Benchmark for In5Se5Br (Pmn21)

### Volume
| source | value | notes |
|---|---|---|
| r²SCAN+rVV10 | 26.75 Å³/atom | calculated |
| r²SCAN | 27.55 Å³/atom | calculated |
| experiment | 26.48 Å³/atom | diffraction |